Calculations on Cd2SSe (space group Cm) with r²SCAN yield a lattice constant a of 15.69 Å, a b of 4.255 Å, a c lattice constant of 10.12 Å, a density ρ of 5.135 g/cm3, a mean nearest-neighbor separation of 2.584 Å and a lattice parameter β (conventional cell) of 105.3 degrees.
Calculations on RuCo3Si4 (space group R3) (+1.5% biaxial strain in the (0001) plane) with GGA-PBE yield a total magnetic moment per atom of 0.11 μB/atom.
Calculations on a 2D slab of SnO (uniaxially strained in-plane by +1%, normal to a shortest lattice vector) with DFT-LDA yield a computed direct gap Eg,dir of 2.783 eV.
With rev-vdW-DF2, we obtain for rock-salt GeSe (space group Fm-3m) a volume of 23.1 Å³ per atom. Experiment gives GeSe (Pnma) a volume of 22.57 Å³/atom (diffraction).
With r²SCAN, we obtain for trigonal NbTa2VN4 (space group P3m1, No. 156) (pressure: 1.5 GPa) a N(E) within ~0.2 eV of EF of 0.313 states/eV per atom.
Calculations on hexagonal AgYO2 (space group P6_3/mmc, No. 194) with GGA-PBE (remark: doubtful) yield a ne − no of -0.050.
With rSCAN, we obtain for cubic InTlMg2 (space group F-43m, No. 216) a formation energy from the elements of 0.05 eV atom⁻¹.
Calculations on InBNAs (space group P-6m2) with r2SCAN+D3(BJ) yield a computed Eg of 0.69 eV.